When ZrNiGe (P4/nmm, #129) is calculated with HSE06 (remark: doubtful: it includes the strain energy of another functional's geometry), the formation energy is -0.83 eV/atom.

When Sr$_{2}$Ag(101) (I4/mcm, #140) (t$_{film}$ = 7.9 Å) is calculated with HSE06, the E$_{vac}$ − E$_{F}$ is 2.54 eV.

We ran PBEsol+D3(BJ) on Ge substituting for C (5-fold site) in Mg2C3 (C2/m) (1 in 24) (remark: doubtful: it includes the strain energy of another functional's geometry) and found that its ΔE$_{sub}$ is 2.33 eV.

When Fe3GeTe2 (P63/mmc) is measured, the ordered moment is 1.625 μB (for Fe, saturation moment per Fe at 0 K). When Fe$_{3}$GeTe$_{2}$ (FGT) (P6$_{3}$/mmc, #194) is calculated with LDA, the mean density of states in a window of roughly ±0.4 eV centred on E$_{F}$ is 0.924 states/eV per atom, the spin polarisation in the vicinity of the Fermi level is -25.78 % and the largest atomic spin magnetic moment is 2.239 Bohr magnetons.

Experimentally, CdO (phase not stated) has an optical gap of 2.1 eV (table mostly from optical gaps). When CdO (cadmium oxide) (P6$_{3}$/mmc, #194) is calculated with HSE12, the computed band gap is 1.52 eV.

When the neutral Ga$_{N}$ defect (next to 1 B) in Ga$_{2}$BN$_{3}$ (Imm2, #44) (30-atom supercell, referenced to the pure elements) is calculated with PET-OMat-S (machine-learned potential), the ΔE$_{f}$ is 6.59 eV.

We ran HSE06 on the neutral C$_{i}$ defect in Y$_{4}$SnBi$_{2}$ (I$\bar{4}$2d, #122) (28-atom supercell, referenced to the pure elements) (remark: doubtful: it includes the strain energy of another functional's geometry) and found that its ΔE$_{f}$ is 0.99 eV.

When Ba3CaAg4Se2Te2F4 (I4mm) is calculated with r2SCAN, the electron effective mass m* is 0.31 m0.

We ran HSE06 on a (110)-oriented film of V$_{3}$W$_{6}$Cr$_{2}$ (thickness t ≈ 8 Å (ordered-cell indices), Mo substitution at the outermost Cr sites) and found that its mean density of states in a window of roughly ±0.2 eV centred on E$_{F}$ is 0.565 states/eV per atom.

When ordered Cs$_{0.5}$K$_{0.5}$AlTe$_{2}$ (C2, #5) is calculated with PET-OMAD-S (machine-learned potential), the formation energy is -0.76 eV/atom.

When SrAu$_{2}$Al (Cmcm, #63) is calculated with PET-OMat-S (machine-learned potential), the V/N is 24.4 Å3/atom.

When CaNi$_{2}$P$_{4}$(010) (Fddd, #70) (t$_{film}$ = 11.5 Å) is calculated with r2SCAN, the average nearest-neighbor distance is 2.262 Å, the height difference between the highest and lowest nuclei in the film is 10.44 Å and the shortest nearest-neighbor distance is 2.104 Å.

We ran SevenNet-0 (machine-learned potential) on the In$_{Si}$ defect in ordered Mg$_{1.5}$Zn$_{0.5}$SiO$_{4}$ (P$\bar{3}$m1, #164) (1/6 substitution) and found that its ΔE$_{sub}$ is 5.71 eV.

When a neutral I vacancy (site 2 of 2) in NbCl2I2 (Immm) (40-atom cell, from the pure elements) is calculated with PET-OMat-S+D3(BJ) (machine-learned potential), the ΔE$_{f}$ is 1.88 eV.

We ran SevenNet-l3i5 (machine-learned potential) on the neutral Mg$_{Sc}$ defect in MgSc$_{3}$O (Pm$\bar{3}$m, #221) (40-atom supercell, referenced to the pure elements) and found that its ΔE$_{f}$ is 0.97 eV.

We ran MACE-MPA-0 (machine-learned potential) on the Zn$_{Cd}$ defect (4-fold site) in Cd$_{2}$OS (Pnma, #62) (1/16 substitution) and found that its ΔE$_{sub}$ is -0.57 eV.